1. SrHN (I4mm): r2SCAN (remark: doubtful) hole mass (harmonic mean over directions) 0.881 m_e
2. Ag1 Cd1 (I4_1/amd), on the lattice of AuAg: HSE12s calculated band gap 0.00 eV [experimental value: unstrained Ag1 Cd1 (Pm-3m): band gap = 0 eV (metallic, no gap)]
3. Co1 K1 S2 (R3m): mBEEF formation energy -0.80 eV per atom
4. Al1 Cd1 Y1 (P6_3/mmc): MACE-MPA-0 (machine-learned potential) elastic constant C44 43.96 GPa, Poisson's ratio (Hill average) 0.186, longitudinal speed of sound in a polycrystal 4.573 km/s, transverse speed of sound in a polycrystal 2.840 km/s, elastic Debye temperature 328.1 K
5. Ruddlesden-Popper dibarium stannate (I4/mmm): r2SCAN (remark: without LO-TO splitting) highest zone-center phonon frequency 605 cm⁻¹
6. ThCr2Si2-type SrCo2Si2: r²SCAN+rVV10 formation energy -0.48 eV per atom
7. Bi1 Cl6 Li1 Na2 (R3): PBEsol bulk modulus 24 GPa
8. S1 Se3 Sn1 Zr1 (P3m1): BEEF-vdW volume 27.7 Å³ per atom
9. Li2CaTiO4 (I-42m): rigid-ion Morse (force field) volume 11.4 Å³ per atom
10. Ag2 Ca3 Zn1 (P2/m): rev-vdW-DF2 density of states within about 0.4 eV of the Fermi level 0.713 states/eV per atom
11. Ga2SiSe (I-42d): LDA calculated smallest direct gap 1.022 eV
12. Al1 F6 Sc1 (Fm-3m): r²SCAN+D3(BJ) (remark: doubtful) mean electron effective mass 6.64 electron masses
13. fluorite-type strontium dichloride, -4.5% biaxial strain in the (001) plane: PET-MAD-S 1.6+D3(BJ) (machine-learned potential) mean lattice thermal conductivity at 300 K 4.776 W/(m K), lattice thermal conductivity across the c axis at 300 K 4.889 W/(m K), lattice thermal conductivity along the c axis at 300 K 4.549 W/(m K), mean lattice thermal conductivity at 300 K with a single isotope of each element 4.826 W/(m K) [experimental value: unstrained SrCl2 (Fm-3m): thermal conductivity = 2.11 W/(m K) (ceramic, 300 K, hot-pressed, impure, corrected for 3 vol% TiO2 opacifier), thermal conductivity = 2.3 W/(m K) (300 K), thermal conductivity = 2.2074 W/(m K) (ceramic, 299.01 K, 99% dense, hot pressed with 3 vol% TiO2, corrected for radiation and TiO2, radial heat flow)]
14. Ge1 S1 Se1 Sn1 (R3m), at 0.5 GPa: WC+SOC calculated band gap 0.21 eV
15. Ba2ZnSeO6 (Fm-3m): HSE06 lattice constant a 7.959 Å, density 6.786 g/cm³, mean distance to the nearest neighbour 2.052 Å, mean distance from Ba to its 12 nearest neighbours 2.819 Å
16. rhombohedral NiF3 (R-3c): HSE06 largest spin moment on one atom 1.127 μB
17. Cd1 Gd1 Ge2 Pt1 (I-4m2): AM05+U net magnetic moment 1.41 μB per atom
18. Pt2 S4 Te2 Zr1 (P3m1), on the lattice of Hf2ZrS4Te2: HSE06 calculated band gap 0.00 eV
19. LiBiCl6 (P312): PBEsol lowest optical phonon at the zone centre (negative if imaginary) 51.93 cm⁻¹
20. HfIrCuAl (F-43m): PBEsol lowest optical phonon at the zone centre (negative if imaginary) 99.96 cm⁻¹, electron-phonon coupling constant λ 1.020, electrons' mean free path at 300 K 1.954 nm
21. Ga4 Mg1 V2 (I4/mmm): PBEsol resistivity at 300 K 27.5 μΩ cm
22. Sn2CGe (P63mc): r2SCAN lowest optical phonon at the zone centre (negative if imaginary) 40.07 cm⁻¹
23. MgCo5 (P-62m), on the lattice of MgRh5: HSEsol calculated band gap 0.00 eV
24. In1 Pd5 (R32), on the lattice of Ag5In: PBEsol+DMFT largest lasting moment of a d shell in the paramagnet 0.049 μB, largest instantaneous moment of a d shell 0.683 μB, mass enhancement of the quasiparticles 1.109